Simulation summary

MACE-MPA-0 (machine-learned potential) predicts that Hf2GeSiO8 (No. 82) has a cell volume per atom of 10.3 Å^3/atom.
PBE+D3 predicts that rhombohedral Sb (No. 166) (+2.4% biaxial strain parallel to (0001)) has a lowest ω_opt(Γ) (< 0 if imaginary) of 83.23 1/cm.
In the lab, unstrained AlP (F-43m) shows a refractive index of 3.03 (near band-gap wavelength). In the lab, unstrained AlP (zincblende, F-43m) shows an electronic permittivity of 7.6 (300 K). PBE predicts that zinc blende AlP (No. 216) (+3% biaxial strain in (111), no Poisson relaxation) has a ⟨ε∞⟩ of 8.281, a mean long-wavelength refractive index of 2.878 and a Δn (ne − no) of -0.040.
PBE0@PBE gives HfSn3O8 (No. 10) a calculated band gap of 4.11 eV.
PET-OMat-S (machine-learned potential) predicts that Y3GaAl2N6 (P3m1) has a formation energy of -1.15 eV atom⁻¹.
PBEsol predicts that In2AlN3 (R3) has a cell volume per atom of 13.7 Å^3/atom.
rVV10 gives WMo3Se4Te4 (No. 44) (+0.75% biaxial strain parallel to (010)) a cell volume per atom of 24.3 Å^3/atom.
As measured, unstrained AgAlTe2 (I-42d) has a volume of 29.31 Å³/atom (diffraction). PBE+D3(BJ) predicts that AgAlTe2 (I-42d) (+1.5% biaxial strain in the (001) plane) has a cell volume per atom of 30.8 Å^3/atom.